Calculated properties

According to DFT-r2SCAN, CoSb3 (space group #204) has a G_iso of 65.9 GPa, an E_iso of 160 GPa, a ν_iso of 0.211, an elastic constant C11 of 200 GPa, an elastic constant C12 of 37.8 GPa and an elastic constant C13 of 37.8 GPa. In experiments on it, the shear modulus is 57 GPa (skutterudite, 298 K, 95% dense), the Young's modulus is 148 GPa (ultrasound and nanoindentation) and the Poisson's ratio is 0.23 (skutterudite, 298 K, 99% dense).
At the optB86b-vdW level, scheelite-type LiLuF4 shows a G_iso of 34.2 GPa, an E_iso of 90.8 GPa, a ν_iso of 0.329, an elastic constant C11 of 133 GPa, an elastic constant C12 of 55.4 GPa and an elastic constant C13 of 64.4 GPa.
According to LAK, inyoite (CaB3O3(OH)5·4H2O) has a G_iso of 14.9 GPa, an E_iso of 38.9 GPa, a ν_iso of 0.309, an elastic constant C11 of 59.3 GPa, an elastic constant C12 of 20.4 GPa and an elastic constant C13 of 25.0 GPa.
According to B3LYP, alpha-AgGaO2 (space group #166) has a G_iso of 50.3 GPa, an E_iso of 135 GPa, a ν_iso of 0.343, an elastic constant C11 of 233 GPa, an elastic constant C12 of 88.9 GPa and an elastic constant C13 of 66.6 GPa.